formula  symmetry  case  method  remark  result  measured
Pb8S5Se3  P-1  Te substituting for Se (site 1 of 2), 1 in 6  hybrid DFT (HSE06)  -  computed widest band gap in the vicinity of the Fermi level 0.803 eV; computed occupied-unoccupied gap 0.803 eV  -
BaGeAs2O8  C2/m, no. 12  neutral vacancy on the O sublattice (V(O)) (site 1 of 3), 36-atom cell  hybrid DFT (HSE06)  -  computed widest band gap in the vicinity of the Fermi level 3.882 eV; computed occupied-unoccupied gap 3.882 eV  -
Y2ScGaN4  C2/m  neutral Y vacancy, 32-atom cell  DD-r²SCANH  doubtful: the moment doesn't fit the electron count, so bands are partly filled on this k-mesh  computed widest band gap in the vicinity of the Fermi level 0.790 eV; computed occupied-unoccupied gap 0.000 eV; M_tot per cell 2.75 μ_B; largest local spin magnetic moment μ_spin 0.696 μ_B  -
Cu2HfSSe2  P-1, no. 2  -  hybrid DFT (HSE06)  -  computed widest band gap in the vicinity of the Fermi level 1.435 eV; computed occupied-unoccupied gap 1.435 eV  -
PNF2  Cmc2_1, no. 36  Mo atom occupying a P lattice site (Mo(P)), 1 in 8  HSE06+D3(BJ)  doubtful  computed widest band gap in the vicinity of the Fermi level 2.280 eV  -
zircon-type LuVO4  I41/amd  Cd substituting for Lu, 1 in 8  vdW-DF2  -  computed widest band gap in the vicinity of the Fermi level 2.944 eV; computed occupied-unoccupied gap 0.000 eV  undoped LuVO4 (I41/amd): band gap = 3.76 eV (optical absorption)
InGaSe3  C2/m, no. 12  Hg atom occupying a Ga lattice site (Hg(Ga)), 1 in 6  HSE06+D3(BJ)  -  computed widest band gap in the vicinity of the Fermi level 1.048 eV; computed occupied-unoccupied gap 0.000 eV  -
La2Hf3O9  I23, no. 197  -  r²SCAN+rVV10  -  computed widest band gap in the vicinity of the Fermi level 3.072 eV; computed occupied-unoccupied gap 3.072 eV  -
InGa2AlSb4  P-4m2, no. 115  -  evGW0@r²SCAN  -  computed widest band gap in the vicinity of the Fermi level 0.844 eV; computed occupied-unoccupied gap 0.844 eV  -
Hg4Zn2Se3Te3  Pm, no. 6  Cd atom occupying a Hg lattice site (Cd(Hg)) (site 4 of 4), 1 in 8  revPBE0  -  computed widest band gap in the vicinity of the Fermi level 0.866 eV; computed occupied-unoccupied gap 0.866 eV  -
Pb7Se2Te5  P-1, no. 2  Sb atom occupying a Pb lattice site (Sb(Pb)) (site 1 of 4), 1 in 14  DFT-PBEsol  -  computed widest band gap in the vicinity of the Fermi level 0.365 eV; computed occupied-unoccupied gap 0.000 eV  -
NaPb2O6I  P2_1/c, no. 14  N atom occupying an O lattice site (N(O)) (site 3 of 3), 1 in 24  hybrid DFT (HSE06)  -  computed widest band gap in the vicinity of the Fermi level 2.148 eV; computed occupied-unoccupied gap 2.148 eV; M_tot per cell 1 μ_B; largest local spin magnetic moment μ_spin 0.697 μ_B  -
chalcopyrite copper gallium disulfide  -  Pd atom occupying a Cu lattice site (Pd(Cu)), 1 in 8  DFT-PBEsol  -  computed widest band gap in the vicinity of the Fermi level 0.632 eV; computed occupied-unoccupied gap 0.000 eV  undoped CuGaS2 (chalcopyrite, I-42d): band gap = 2.4 eV
Ga6PAs5  Pmm2, no. 25  -  hybrid DFT (HSE06)  -  computed widest band gap in the vicinity of the Fermi level 1.560 eV; computed occupied-unoccupied gap 1.560 eV  -
Sn6SiO8  F-43m  -  DFT-PBEsol  -  computed widest band gap in the vicinity of the Fermi level 1.286 eV; computed occupied-unoccupied gap 1.286 eV  -
ZrPtSSe3  Pm, no. 6  -  r²SCAN0  -  computed widest band gap in the vicinity of the Fermi level 1.526 eV; computed occupied-unoccupied gap 1.526 eV  -